DFT results

With AM05, we obtain for Sn3SeTe2 in P-3m1 (-1% uniaxial strain along [0001]) (remark: without LO-TO splitting) a highest zone-center phonon frequency of 143 cm⁻¹. With PET-OMAD-S (machine-learned potential), we obtain for CGe3Si2 in Cm, no. 8 (remark: without LO-TO splitting) a highest zone-center phonon frequency of 606 cm⁻¹. With r2SCAN meta-GGA, we obtain for Hg2Zn3S2Se3 in Imm2 (remark: without LO-TO splitting) a highest zone-center phonon frequency of 295 cm⁻¹. Calculations on Al2B6Li in P6/mmm, no. 191 with HSE06 hybrid DFT (remark: without LO-TO splitting) yield a highest zone-center phonon frequency of 943 cm⁻¹. Calculations on Co4Ir3Rh in P4mm, no. 99 with MACE-MPA-0 (machine-learned potential) (remark: without LO-TO splitting) yield a highest zone-center phonon frequency of 228 cm⁻¹. With HSE06+D3(BJ), we obtain for C4HClN2S2 in P21/c, no. 14 (1.5 GPa) (remark: without LO-TO splitting) a highest zone-center phonon frequency of 3203 cm⁻¹. Calculations on Au2La3 in P4/mbm, no. 127 with HSE06 hybrid DFT (remark: without LO-TO splitting) yield a highest zone-center phonon frequency of 109 cm⁻¹. Calculations on CoPd4Zn in P4/mmm, no. 123 with PET-OMat-S (machine-learned potential) (remark: without LO-TO splitting) yield a highest zone-center phonon frequency of 221 cm⁻¹. Calculations on Ca2MgHgP4 in I-4m2 with MACE-MPA-0 (machine-learned potential) (remark: without LO-TO splitting) yield a highest zone-center phonon frequency of 296 cm⁻¹. Calculations on As3ScSe4Te2 in Cm, no. 8 with PET-OMat-S+D3(BJ) (machine-learned potential) (remark: without LO-TO splitting) yield a highest zone-center phonon frequency of 263 cm⁻¹. With rVV10, we obtain for C4H5N3Se in P-1, no. 2 (remark: without LO-TO splitting) a highest zone-center phonon frequency of 3148 cm⁻¹. Calculations on XeBr2 in I4/mmm with r2SCAN+D4 (remark: without LO-TO splitting) yield a highest zone-center phonon frequency of 298 cm⁻¹. Calculations on ordered AlP0.5As0.5 in P-3m1, no. 164 with GFN1-xTB (tight binding) (remark: without LO-TO splitting) yield a highest zone-center phonon frequency of 280 cm⁻¹. With PET-OMat-S (machine-learned potential), we obtain for Au2NiPd3Sn8 in Pm, no. 6 (remark: without LO-TO splitting) a highest zone-center phonon frequency of 183 cm⁻¹. With vdW-DF-cx, we obtain for AlNaSi in P4/nmm, no. 129 (biaxial ε∥ = +2%, (001) plane) (remark: without LO-TO splitting) a highest zone-center phonon frequency of 382 cm⁻¹. Calculations on OSn2Zr2 in P4/mmm, no. 123 with SevenNet-0 (machine-learned potential) (remark: without LO-TO splitting) yield a highest zone-center phonon frequency of 368 cm⁻¹. With rVV10, we obtain for C3H5AuClN in P21/m (at 1 GPa) (remark: without LO-TO splitting) a highest zone-center phonon frequency of 3058 cm⁻¹. Calculations on BrCN in P4/nmm, no. 129 (1.5 GPa) with HSE06+D3 (remark: without LO-TO splitting) yield a highest zone-center phonon frequency of 2334 cm⁻¹. In experiments on BrCN (Pmmn) at ambient pressure, the highest zone-centre phonon is 2190 cm⁻¹ (polycrystal, 78 K, Raman). With SevenNet-0 (machine-learned potential), we obtain for MgIn2N in P63/mmc (remark: without LO-TO splitting) a highest zone-center phonon frequency of 123 cm⁻¹. With MACE-MPA-0 (machine-learned potential), we obtain for O3RhSr in P63/mmc, no. 194 (remark: without LO-TO splitting) a highest zone-center phonon frequency of 610 cm⁻¹. Calculations on zincblende Sn0.5Ge0.5 with DFT (PBEsol) (remark: without LO-TO splitting) yield a highest zone-center phonon frequency of 229 cm⁻¹. With SevenNet-l3i5 (machine-learned potential), we obtain for CuIr5 in P4/mmm, no. 123 (remark: without LO-TO splitting) a highest zone-center phonon frequency of 231 cm⁻¹. With rVV10, we obtain for Cl5H6SeSi2Ta in Cmc21, no. 36 (remark: without LO-TO splitting) a highest zone-center phonon frequency of 2242 cm⁻¹. Calculations on HfMg2O6P in R3, no. 146 with SevenNet-0 (machine-learned potential) (remark: without LO-TO splitting) yield a highest zone-center phonon frequency of 770 cm⁻¹. With PET-OMat-S (machine-learned potential), we obtain for Cu3Fe6PdRu2 in P4/mmm, no. 123 (remark: without LO-TO splitting) a highest zone-center phonon frequency of 253 cm⁻¹. With SevenNet-l3i5 (machine-learned potential), we obtain for AgClMg2O6 in R3, no. 146 (remark: doubtful: it relaxed to a cell whose proportions differ from the given one's by over 8%; without LO-TO splitting) a highest zone-center phonon frequency of 816 cm⁻¹. With HISS, we obtain for TaTiSi in P4/nmm (remark: without LO-TO splitting) a highest zone-center phonon frequency of 410 cm⁻¹. With HSE06 hybrid DFT, we obtain for In4N2AsSb in Pmm2 (remark: without LO-TO splitting) a highest zone-center phonon frequency of 445 cm⁻¹. Calculations on Mg2Pd3Sc in P4/mmm, no. 123 with r2SCAN meta-GGA (remark: without LO-TO splitting) yield a highest zone-center phonon frequency of 302 cm⁻¹. With SevenNet-l3i5 (machine-learned potential), we obtain for CoCu2Ta in Pmmn, no. 59 (remark: without LO-TO splitting) a highest zone-center phonon frequency of 220 cm⁻¹. With MACE-MPA-0 (machine-learned potential), we obtain for CoGeNi3Pb in P3m1, no. 156 (remark: without LO-TO splitting) a highest zone-center phonon frequency of 246 cm⁻¹. With MACE-MPA-0 (machine-learned potential), we obtain for InPt2SbTi2 in I-42d, no. 122 (remark: without LO-TO splitting) a highest zone-center phonon frequency of 229 cm⁻¹.